Calculations on neutral zirconium on the hafnium site (site 1 of 2) in C7Hf4Zr3 (space group #166) (42-atom supercell) with HSE06 yield a density of states within about 0.4 eV of the Fermi energy of 0.107 states/eV per atom.
Calculations on the (001) AgCuF3 surface (space group #62) (5.5 Å thick layer) with PBEsol yield an average nearest-neighbor distance ⟨dNN⟩ of 1.970 angstrom, a slab thickness between the outermost nuclei of 4.514 angstrom and a shortest interatomic distance of 1.828 angstrom.
Calculations on Bi2Cd2ScZr (space group #115) with MACE-MPA-0 (machine-learned potential) yield an alloy formation enthalpy from the P4/nmm parent compounds CdScBi and CdZrBi of 7.459 meV/atom.
Calculations on a neutral lead vacancy (site 1 of 2) in Pb4S5Sn (space group #12) (supercell size: 30 atoms, reference: pure elements) with rVV10 yield a formation energy E_f of 1.9 eV.
With MACE-MPA-0 (machine-learned potential), we obtain for a neutral oxygen vacancy (4-fold site) in NbO12Sc6 (space group #148) (supercell size: 38 atoms, reference: pure elements) a formation energy E_f of 1.1 eV.
Calculations on the (110) CoRhTi4 surface (space group #123) (8.5 Å thick layer) with LDA yield a magnetization M of 0.0 Bohr magnetons per atom.
Calculations on the (010) Hf2N6NbSc3 surface (space group #12) (14.1 Å thick layer) with HSE06 yield a work function φ of 2.7 eV.
With r²SCAN+rVV10, we obtain for antimony on the cobalt site in CoLi2S4Sn (space group #7) (1/4 substitution) (remark: doubtful: it includes the strain energy of another functional's geometry) a ΔE_sub of 2.1 eV.
With r²SCAN+rVV10, we obtain for L12 Rh3Sc a volume of 15 Å^3/atom. As measured, it has a volume of 14.83 Å³/atom (diffraction).
Calculations on Pd6ScTi (space group #123) with r2SCAN yield a unit-cell edge length a of 3.937 angstrom, a c-axis length of 7.879 angstrom, a density of 9.942 g/cc, an average nearest-neighbor distance ⟨dNN⟩ of 2.750 angstrom and an average bond length from Pd to its 12 closest atoms of 2.785 angstrom.
Calculations on neutral aluminum on the gallium site (site 2 of 5) in ordered Ga0.875Al0.125Sb (space group #25) (32-atom supercell) with PBEsol yield a computed HOMO-LUMO gap of 0.168 eV.
With SevenNet-0 (machine-learned potential), we obtain for Cs2AgPbBrCl5 (space group I4) a volume of 34 Å^3/atom.
With PBEsol, we obtain for Y4Ir2Pd (space group R-3m) an E_form of -0.8 eV per atom.
Calculations on the (100) Ag2AlCo3 surface (space group #12) (4.1 Å thick layer) with SOGGA yield a density of states within about 0.2 eV of the Fermi energy of 1.344 states/eV per atom, a degree of spin polarisation around EF of -73.32 % and a maximum local spin moment of 1.724 μ_B.
Calculations on Be2SSe4Zn3 (space group #8) with HSE06 yield a computed direct band gap of 3.236 eV.
With r2SCAN, we obtain for the (11-20) surface of TaAs (space group P63/mmc) (10.0 Å film) a work function φ of 4.4 eV.